Simulation summary

Formula; Symmetry; Case; Functional; Remark; Result; observed
bismuth vanadate; P-4m2; at 10 GPa; rev-vdW-DF2; doubtful: it relaxed to a cell whose proportions differ from the given one's by over 8%; electronic DOS g(EF) 0.756 states/eV per atom; -
Pb2HfNbO6; P4/mmm; at 9 GPa; revPBE; -; electronic DOS g(EF) 0.402 states/eV per atom; -
ordered Si0.5Sn0.5; Fm-3m; -; DFT-PBEsol; -; "electronic DOS g(EF) 0.524 states/eV per atom; Fermi velocity averaged over the Fermi surface 12.94 10⁵ m/s"; -
antimony tetroxide; Fm-3m; at 16 GPa; DFT-PBE; -; "electronic DOS g(EF) 0.421 states/eV per atom; Fermi velocity averaged over the Fermi surface 4.326 10⁵ m/s"; -
PNbSe4; Cmmm; -; AM05; -; electronic DOS g(EF) 0.385 states/eV per atom; -
Nb3CrN4; Imm2; (010) in-plane biaxial strain of -1%; DFT-r2SCAN; -; "electronic DOS g(EF) 0.338 states/eV per atom; elastic strain energy 4.686 meV per atom; mean biaxial stress (tension positive) -7.483 GPa"; -
indium bismuthide; Pmmn; -; r²SCAN+D4; -; electronic DOS g(EF) 0.409 states/eV per atom; -
Pb2HgH6; I4/mmm; -; DFT (LDA); -; electronic DOS g(EF) 0.210 states/eV per atom; -
InAs; P63/mmc; at 4 GPa; SCAN; -; "electronic DOS g(EF) 0.344 states/eV per atom; Fermi velocity averaged over the Fermi surface 8.100 10⁵ m/s"; -
Zr3NiSi4; Pm; at 7.5 GPa; DFT-PBEsol; -; electronic DOS g(EF) 0.555 states/eV per atom; -
rock-salt TaC; Fm-3m; -0.75% uniaxial strain along [111]; LAK; -; "electronic DOS g(EF) 0.300 states/eV per atom; Fermi velocity averaged over the Fermi surface 10.46 10⁵ m/s"; -
NiZnGa2; P-3m1; -; DFT-PBEsol; -; "electronic DOS g(EF) 0.516 states/eV per atom; Fermi velocity averaged over the Fermi surface 7.741 10⁵ m/s"; -
CoPd3; P-6m2; at 2 GPa; DFT-PBE; -; "electronic DOS g(EF) 1.271 states/eV per atom; spin polarization near EF -34.24 %; maximum site-projected spin moment 2.031 Bohr magnetons"; CoPd3 (alloy, Fm-3m) at ambient pressure: ordered moment 2 μB (for Co, neutron diffuse scattering)
Ti4Al2CN; P-3m1; at 5 GPa; AM05; -; electronic DOS g(EF) 0.478 states/eV per atom; -
ZrPbS; P4/nmm; -; r²SCAN+rVV10; -; electronic DOS g(EF) 0.304 states/eV per atom; -
ZrTa2; Fmmm; -; DFT-PBE; -; "electronic DOS g(EF) 1.616 states/eV per atom; Fermi velocity averaged over the Fermi surface 4.036 10⁵ m/s; Voigt–Reuss–Hill shear modulus 41.30 GPa; Hill-averaged Young's modulus 113.1 GPa; ν_VRH 0.369; longitudinal wave velocity of the polycrystalline aggregate 3.950 km s⁻¹"; -